compound & space group & system & functional & remark & result & experiment \\
\hline
Co1 Fe1 Y1 & Imma, #74 & - & r2SCAN meta-GGA & - & net magnetic moment 1.03 μB per atom & - \\
EuLi4P3 & P4/mmm & - & HSE06 hybrid DFT & - & formation energy -0.84 eV per atom & - \\
Br1 F1 Pb1 & - & ultrathin sheet, on the lattice of PbFI & HSE03 & - & electron affinity 3.99 eV & - \\
C2H8MgN2O4S2 & P21/c & at 8 GPa & r2SCAN+D3(BJ) & - & volume 9.0 Å³ per atom & - \\
Ni2SiO4 spinel & - & -1.5% uniaxial strain along [111] & rigid-ion Morse (force field) & - & volume 9.4 Å³ per atom & unstrained Ni2SiO4 (Fd-3m): volume 9.30 Å³/atom (293 K, diffraction) \\
Al2 Ca3 In4 & C2/m, #12 & - & SG4 & - & density of states within about 0.2 eV of the Fermi level 0.451 states/eV per atom & - \\
Al3Sb2As & Cmcm & - & PET-MAD-S 1.6 (machine-learned potential) & - & volume 21.7 Å³ per atom & - \\
CaTiIrAl & P-42m & - & PET-OMAD-S (machine-learned potential) & - & volume 16.6 Å³ per atom & - \\
C6H14AuN4O12 & P-1, #2 & - & HSE06+D3(BJ) & - & calculated band gap 0.00 eV & - \\
B2 SrO & - & at 5 GPa & TASK & - & calculated band gap 4.30 eV & SrO (phase not stated) at ambient pressure: band gap 5.7 eV (indirect, approximate) \\
Co1 Mo1 Nb1 & P3m1, #156 & - & DFT-LDA & - & calculated band gap 0.00 eV & - \\
Al3 Hf3 Pd2 & P-62m, #189 & - & HSE03 & - & calculated band gap 0.00 eV & - \\
ordered GeZr0.5Ti0.5O3 & Pm, #6 & - & HSE06 hybrid DFT & - & calculated band gap 3.57 eV & - \\
ordered AlAs0.25Sb0.75 & I-42m, #121 & - & optB88-vdW & - & mean electron effective mass 0.12 electron masses & - \\
Ge1 Pd4 & P4/nbm, #125 & - & HSEsol & - & volume 15.2 Å³ per atom & - \\
Pb1 Te2 Zn1 & R3m, #160 & +2% biaxial strain in the (0001) plane & GW (G0W0@r2SCAN) & - & calculated smallest direct gap 1.358 eV & - \\
BaEuIrZn6 & P3m1 & - & BEEF-vdW & doubtful: it includes the strain energy of another functional's geometry & formation energy -0.21 eV per atom & - \\
Bi2 Te3 & Fdd2, #43 & - & PET-OMat-S (machine-learned potential) & doubtful: it relaxed to a cell whose proportions differ from the given one's by over 8% & volume 39.1 Å³ per atom & Bi2 Te3 (R-3m): volume 33.95 Å³/atom (diffraction) \\
Ca2LaRuO6 & C2/m & - & HSE06 hybrid DFT & - & mean distance from the La site to its 6 nearest neighbours 2.366 Å & - \\
Br6 Pd1 S2 & P-1, #2 & at 2 GPa & rev-vdW-DF2 & doubtful & hole mass (harmonic mean over directions) 1.022 m_e & - \\
In1 Pd3 Y2 & P4/mmm, #123 & - & HSE06 hybrid DFT & - & volume 20.3 Å³ per atom & - \\
Co7 Ti1 & P-6m2, #187 & - & r2SCAN meta-GGA & doubtful & volume 11.1 Å³ per atom & - \\
Cd3 S3 Se2 Sn2 & Imm2, #44 & - & DFT (PBEsol) & - & mean electron effective mass 0.29 electron masses & - \\
Co1 Ir1 Ru4 & P3m1, #156 & -0.8% uniaxial strain along [11-20] & vdW-DF2 & - & calculated band gap 0.00 eV & - \\
AgGe & P6/mmm & - & DFT (PBEsol) & - & reflectance at 589 nm 77.09 %; refractive index at 589 nm 1.487; extinction coefficient at 589 nm 4.447; refractive index at 193 nm 0.889; extinction coefficient at 193 nm 1.811 & - \\
Ag2 S3 & R-3m, #166 & at 5 GPa & r2SCAN+D4 & - & density of states within about 0.2 eV of the Fermi level 0.406 states/eV per atom & - \\
Mo1 O6 Sr3 & P2_1/c, #14 & +2% biaxial strain in the (100) plane & HSE06 hybrid DFT & - & calculated smallest direct gap 3.823 eV & - \\
ordered Mg0.5Zn0.25Cd0.25O & P1, #1 & P1 order & r2SCAN meta-GGA & - & volume 10.4 Å³ per atom & - \\
Ge14 Pb1 Si1 & P3m1, #156 & - & SCAN & - & density of states within about 0.4 eV of the Fermi level 0.101 states/eV per atom & - \\
Ag1 Ni2 Pt2 Ru3 & Amm2, #38 & - & r2SCAN meta-GGA & - & volume 13.7 Å³ per atom & - \\
Pd2 Ta3 & I4/mmm, #139 & -1.5% biaxial strain in the (100) plane & r2SCAN meta-GGA & - & density of states within about 0.2 eV of the Fermi level 0.664 states/eV per atom; energy relative to the unstrained cell 3.907 meV/atom; mean in-plane stress, positive in tension -2.511 GPa & - \\
Al4 Cu5 & I4/mmm, #139 & -2% uniaxial strain along [100] & mBEEF & - & density of states within about 0.2 eV of the Fermi level 0.304 states/eV per atom & - \\